Ir3Pd3Pt4H2 (R-3m)
functional: r2SCAN meta-GGA
formation energy: -0.01 eV/atom

wurtzite zinc sulfide
functional: HSE06 hybrid DFT
computed VBM–CBM gap: 3.35 eV
expt.: band gap = 3.91 eV (2H, 2 K, gap at Gamma)

AgInTe2 (silver indium telluride) (#122)
functional: r²SCAN+rVV10, averaged at 300 K
average hole effective mass: 0.47 mₑ

BaMg4Si2 (P42/mnm)
functional: r²SCAN+rVV10
hyperbolic window width ΔE: 0.00 eV
chroma C*: 3
L* colour parameter: 79
a* (CIE 1976 L*a*b*): -2
b* (yellowness/blueness): 2
minimum plasma frequency over polarization directions: 2.77 eV

PaCeBaKO6 (#216)
functional: HSE06 hybrid DFT
computed direct gap Eg^dir: 4.12 eV

Al6NaGe (#63)
functional: r²SCAN+rVV10
ρ: 3.03 g/cm^3
formation energy ΔEcp relative to the most competing phases: 36 meV per atom
E_coh: 3.52 eV/atom
DOS at the Fermi level: 0.27 per eV per atom

HfSiTe (hafnium silicon telluride) (#129)
functional: DFT (PBEsol)
product λ⟨ω²⟩ of EPC constant and mean square phonon frequency: 123 meV²
logarithmic average phonon frequency ω_log: 18.5 meV

Ag2Nb4O11 (Cmm2)
functional: r2SCAN meta-GGA
computed direct gap Eg^dir: 2.52 eV
expt.: Ag2Nb4O11 (R3c): smallest direct gap = 3.3 eV (powder, UV-visible diffuse reflectance)

Ta2NbPd2 (I4/mmm), wavelength: 633, thickness: 10
functional: r2SCAN meta-GGA
minimum plasma frequency over polarization directions: 3.88 eV
lowest plasmon excitation energy: 12.85 eV
optical transmission window width above the lowest-energy plasmon: 0.00 eV
R at 633 nm: 54 %
plasmonic figure of merit −ε′/ε″ at 633 nm: 0.00
L* colour parameter: 77

Hg3SbS4Cl (#160)
functional: r²SCAN+rVV10
net magnetic moment μ: 0.00 μB per atom

KRbBr2 (#225)
functional: r²SCAN+rVV10
ρ: 3.66 g/cm^3
formation energy ΔEcp relative to the most competing phases: 23 meV per atom
E_coh: 3.14 eV/atom

PtCs2Cl4F (#123)
functional: an independent-particle absorption spectrum (r²SCAN+rVV10, shifted to HSE06's gap)
birefringence at 589 nm: 0.068
index of refraction at 589 nm: 1.88
computed optical absorption edge minus bandgap: 0.88 eV

Hg(NH2)Br (Pmma)
functional: vdW-DF3-opt2
ρ: 5.97 g/cm^3
formation energy ΔEcp relative to the most competing phases: 126 meV per atom

Ce2SbON (Cccm), temperature: 300
functional: Boltzmann equation in PET-OMat, on a structure that the potential relaxed and DFT didn't
average lattice thermal conductivity at 300 K from the Boltzmann transport equation with a machine-learned potential: 4.95 W m⁻¹ K⁻¹
largest eigenvalue of the κl tensor at 300 K (MLIP + BTE): 7.28 W m⁻¹ K⁻¹
smallest principal value of the MLIP-based BTE lattice thermal conductivity tensor at 300 K: 1.59 W m⁻¹ K⁻¹
anisotropy factor κ_lat(max)/κ_lat(min) at T = 300 K from the BTE with MLIP force constants: 4.57
isotopically pure mean κL at 300 K (MLIP, BTE): 4.97 W m⁻¹ K⁻¹
average phonon linewidth-to-frequency ratio at 300 K from the Boltzmann transport equation with a machine-learned interatomic potential: 1.8 %

rock-salt yttrium arsenide (#225)
functional: r2SCAN meta-GGA
r2SCAN resistivity of a square wire of width 8 nm at 300 K: 132.8 micro-ohm cm

AlPt2Li (#139)
functional: r2SCAN meta-GGA
formation energy: -1.01 eV/atom

PdCrO2 (R-3m)
functional: r2SCAN meta-GGA
cell volume per atom: 11.2 Å³ per atom

GaMg4Sr (#63)
functional: r2SCAN meta-GGA
ρ: 2.81 g/cm^3
formation energy ΔEcp relative to the most competing phases: 9 meV per atom
E_coh: 2.10 eV/atom
DOS at the Fermi level: 0.33 per eV per atom

ZnNH2Cl (#24)
functional: G0W0@r²SCAN (with r²SCAN's spin-orbit coupling added)
smallest direct bandgap in single-shot GW (G₀W₀) with spin–orbit effects: 6.64 eV
lowest direct bandgap relative to the fundamental bandgap (one-shot GW with spin-orbit interaction): 0.04 eV

MgLi5Si2 (#115)
functional: r2SCAN meta-GGA
cell volume per atom: 15.3 Å³ per atom

TcW2AsSe5 (#8)
functional: optB86b-vdW
computed VBM–CBM gap: 0.92 eV

BiSI (bismuth sulfoiodide) (#59)
functional: r²SCAN+rVV10 with independent particles and r²SCAN+rVV10's gap, at long wavelengths
zero-frequency birefringence at the independent-particle level: 0.542
long-wavelength refractive index (IPA): 3.16

Sn3Ni4Zr4Sb (#215)
functional: linear response in r²SCAN
electron-phonon coupling constant λ (r2SCAN): 0.14

In2SrAs2 (#194)
functional: r2SCAN meta-GGA
formation energy: -0.81 eV/atom

NaBiBr2F2 (Pmma)
functional: PBE+D3
net magnetic moment μ: 0.00 μB per atom

AlBeCoLi (#99)
functional: anisotropic Eliashberg theory in PBEsol
Tc (aniso. Eliashberg): 0.0 K

PrOBr (praseodymium oxybromide) (#129)
functional: r²SCAN+rVV10
ρ: 6.33 g/cm^3
formation energy ΔEcp relative to the most competing phases: -163 meV per atom

CdZnSi2As4 (I-4)
functional: r²SCAN, of the electrons alone, at long wavelengths
birefringence: 0.015
refr. index: 3.350

Mn2SbI (#166)
functional: HSE06 hybrid DFT
computed direct gap Eg^dir: 1.70 eV

Zn2P2S6 (zinc phosphorus trisulfide) (#2), treated as non-magnetic
functional: r²SCAN+rVV10
computed direct gap Eg^dir: 3.18 eV

SnRbF3 (#160)
functional: r2SCAN meta-GGA
cell volume per atom: 21.4 Å³ per atom
expt.: SnRbF3 (P21/c): volume = 20.64 Å³/atom (296 K, diffraction)

SnPtSc (#216)
functional: r2SCAN meta-GGA
net magnetic moment μ: 0.00 μB per atom